compound; symmetry; case; measured; functional; remark; result
Na4ZnSb2; R-3m; -; -; SOGGA; -; formation energy -0.3 eV/atom
K2NiF4-type La₂NiO₄; -; -; La2NiO4 (P42/ncm): ordered moment 1.7 μB (for Ni, roughly); hybrid DFT (HSE06); not the ground state; largest spin moment on one atom 1.717 μB
monoclinic VSeS; No. 6; -; -; BEEF-vdW; -; "density of states within about 0.4 eV of the Fermi level 0.524 states/eV per atom; spin polarisation near the Fermi level -10.13 %; largest spin moment on one atom 0.853 μB"
dolomite CaMgC₂O₆; No. 148; +0.8% uniaxial deformation along [11-20]; -; DFT (PBEsol); doubtful: two programs disagree under PBEsol; electron effective mass 1.90 m_e
Ru3IrNiAl5; P4mm; -; -; DFT (r2SCAN); -; formation energy -0.8 eV/atom
rhombohedral hafnium zirconium vanadium sulfide HfZrVS₆; No. 146; -; -; rev-vdW-DF2; -; magnetic moment 0.1 μB/atom
triclinic zinc lead mercury sulfide Zn₃PbHg₂S₆; No. 1; -; -; optB86b-vdW; doubtful: it includes the strain energy of another functional's geometry; formation energy -0.6 eV/atom
tetragonal Co₂AuSn intermetallic; No. 123; -; -; MACE-MPA-0 (machine-learned potential); -; formation energy 0.2 eV/atom
SnGeSi4N8; I-4; -; -; GFN1-xTB (tight binding); -; calculated smallest direct gap 2.603 eV
trigonal Sn₆Ge₅Si; No. 156; -; -; MS0; doubtful: it includes the strain energy of another functional's geometry; formation energy 0.1 eV/atom
AuSbSn; R-3m; on the lattice of CuSbSn; -; DFT-LDA; -; density of states within about 0.2 eV of the Fermi level 0.254 states/eV per atom
cubic nickel gold carbide Ni₃AuC; No. 221; -; -; DFT (r2SCAN); -; bulk modulus 222 GPa
Ni3Ag3Sn2; P4mm; -3.6% biaxial strain in the (001) plane, other dimensions held; -; DFT (r2SCAN); doubtful; energy relative to the unstrained cell 36.07 meV/atom
Pd4NiAuSn2; Pmmm; -; -; DFT (r2SCAN); -; "density 12.02 g/cm³; mean distance to the nearest neighbour 2.785 Å; lattice constant a 3.924 Å; lattice constant b 4.015 Å; lattice constant c 8.057 Å; mean distance from the Au site to its 12 nearest neighbours 2.819 Å"
triclinic C₁₈H₁₀Cl₂O₂S₂; No. 2; -1.5% uniaxial deformation along [100]; -; r²SCAN+D3(BJ); doubtful: the cell isn't fully relaxed; "energy relative to the unstrained cell 0.164 meV/atom; uniaxial stress, positive in tension -0.232 GPa"
trigonal BaYCu₂Ga₂ intermetallic; No. 164; [1-100] axis strained by +2.4%, remaining dimensions unchanged; -; DFT (r2SCAN); -; calculated band gap 0.0 eV